First-principles data

At the DFT-LDA level, TiS in I4_1md (remark: without LO-TO splitting) shows a maximum zone-center phonon frequency (no LO-TO splitting) of 398 cm^-1.

At the PET-MAD-S 1.6 (machine-learned potential) level, SnCa2GeAs4 in I-4 (remark: without LO-TO splitting) shows a maximum zone-center phonon frequency (no LO-TO splitting) of 271 cm^-1.

According to DFT (PBEsol), Al2PtCo in Pmc2_1 (remark: without LO-TO splitting) has a maximum zone-center phonon frequency (no LO-TO splitting) of 377 cm^-1.

At the PET-OMat-S (machine-learned potential) level, Mg2Li2SbP in P4mm (remark: without LO-TO splitting) shows a maximum zone-center phonon frequency (no LO-TO splitting) of 363 cm^-1.

At the rVV10 level, rhombohedral Sb2Te3 in R-3m (strained +1.2% in shear between [11-20] and [0001]) (remark: without LO-TO splitting) shows a maximum zone-center phonon frequency (no LO-TO splitting) of 155 cm^-1. Experiment gives unstrained Sb2Te3 (rhombohedral, R-3m) a highest zone-centre phonon of 165 cm⁻¹ (Raman spectroscopy).

According to DFT (PBEsol), GaInTi6 in P-6m2 (remark: without LO-TO splitting) has a maximum zone-center phonon frequency (no LO-TO splitting) of 277 cm^-1.

At the SevenNet-0 (machine-learned potential) level, Bi2O2Se in I4/mmm (remark: without LO-TO splitting) shows a maximum zone-center phonon frequency (no LO-TO splitting) of 396 cm^-1.

At the PET-OMAD-S (machine-learned potential) level, CrB-type TaB (remark: without LO-TO splitting) shows a maximum zone-center phonon frequency (no LO-TO splitting) of 604 cm^-1.

According to optB88-vdW, SnCaBa2Se3S in Pm (remark: without LO-TO splitting) has a maximum zone-center phonon frequency (no LO-TO splitting) of 191 cm^-1.

At the r2SCAN+D3(BJ) level, Cu2SbAsS8 in C2 (using the Cu2SbPS8 cell parameters) (remark: without LO-TO splitting) shows a maximum zone-center phonon frequency (no LO-TO splitting) of 465 cm^-1.

At the DFT-LDA level, Zr3HfC in Pm-3m (remark: without LO-TO splitting) shows a maximum zone-center phonon frequency (no LO-TO splitting) of 520 cm^-1.

At the SG4 level, ZnMg5Te6 in P-31m (remark: without LO-TO splitting) shows a maximum zone-center phonon frequency (no LO-TO splitting) of 295 cm^-1.

According to HSE06 hybrid DFT, CoB in P6_3/mmc (remark: without LO-TO splitting) has a maximum zone-center phonon frequency (no LO-TO splitting) of 760 cm^-1.

According to DFT (PBEsol), Al3InP3Sb in Amm2 (remark: without LO-TO splitting) has a maximum zone-center phonon frequency (no LO-TO splitting) of 396 cm^-1.

At the DFT (PBEsol) level, GaNi2Y2 in Immm (+0.75% (001) biaxial strain) (remark: without LO-TO splitting) shows a maximum zone-center phonon frequency (no LO-TO splitting) of 206 cm^-1.

At the PBEsol+D3 level, Ba2MgTe2F2 in P-4m2 (remark: without LO-TO splitting) shows a maximum zone-center phonon frequency (no LO-TO splitting) of 320 cm^-1.

According to r2SCAN meta-GGA, Z-phase CrTaN in P4/nmm (+0.5% (100) biaxial strain) (remark: without LO-TO splitting) has a maximum zone-center phonon frequency (no LO-TO splitting) of 584 cm^-1.

According to MACE-MPA-0 (machine-learned potential), PdNb2 in I4/mcm (-1.6% (001) biaxial strain) (remark: without LO-TO splitting) has a maximum zone-center phonon frequency (no LO-TO splitting) of 252 cm^-1.

At the DFT (PBEsol) level, GaCuPdTi in F-43m (remark: without LO-TO splitting) shows a maximum zone-center phonon frequency (no LO-TO splitting) of 229 cm^-1.

According to MACE-MPA-0 (machine-learned potential), VTa2Si2Ge in Cmmm (remark: without LO-TO splitting) has a maximum zone-center phonon frequency (no LO-TO splitting) of 412 cm^-1.

At the DFT (PBEsol) level, Ba2AgO2I in R-3m (remark: without LO-TO splitting) shows a maximum zone-center phonon frequency (no LO-TO splitting) of 543 cm^-1.

According to DFT (PBEsol), HgZn3Ba4As4 in P1 (using the Ca4Zn3HgAs4 cell parameters) (remark: without LO-TO splitting) has a maximum zone-center phonon frequency (no LO-TO splitting) of 250 cm^-1.

According to optPBE-vdW, TeSe2 in C2/m (remark: without LO-TO splitting) has a maximum zone-center phonon frequency (no LO-TO splitting) of 193 cm^-1.

According to r2SCAN meta-GGA, Cd8S6SeTe in R3m (uniaxial ε_[0001] = +2%, ε_⊥ = 0) (remark: without LO-TO splitting) has a maximum zone-center phonon frequency (no LO-TO splitting) of 282 cm^-1.

According to PET-OMat-S (machine-learned potential), Hf4SiC2S in P-6m2 (remark: without LO-TO splitting) has a maximum zone-center phonon frequency (no LO-TO splitting) of 581 cm^-1.

At the r2SCAN meta-GGA level, SrCu2Sn2 in C2/m (+2% uniaxial strain along [001]) (remark: without LO-TO splitting) shows a maximum zone-center phonon frequency (no LO-TO splitting) of 196 cm^-1.

According to PET-OMAD-S (machine-learned potential), Mg2Zn3Al in R-3m (remark: without LO-TO splitting) has a maximum zone-center phonon frequency (no LO-TO splitting) of 353 cm^-1.

At the r2SCAN+D4 level, CdMgO2 in R-3m (remark: without LO-TO splitting) shows a maximum zone-center phonon frequency (no LO-TO splitting) of 522 cm^-1.

At the SevenNet-0 (machine-learned potential) level, AuCs3O in Pm-3m (remark: without LO-TO splitting) shows a maximum zone-center phonon frequency (no LO-TO splitting) of 114 cm^-1.

At the r2SCAN+D3(BJ) level, KBrI2 in P6_3/mmc (remark: without LO-TO splitting) shows a maximum zone-center phonon frequency (no LO-TO splitting) of 190 cm^-1.

According to DFT-LDA, CaPb2AsBr2Cl in P4/mmm (remark: without LO-TO splitting) has a maximum zone-center phonon frequency (no LO-TO splitting) of 174 cm^-1.

According to HSE06 hybrid DFT, TaP in Cmcm (remark: without LO-TO splitting) has a maximum zone-center phonon frequency (no LO-TO splitting) of 432 cm^-1. In the lab, TaP (non-centrosymmetric body-centred tetragonal (NbAs type), I41md) shows a highest zone-centre phonon of 410.9 cm⁻¹ (single crystal, 300 K, polarized micro-Raman).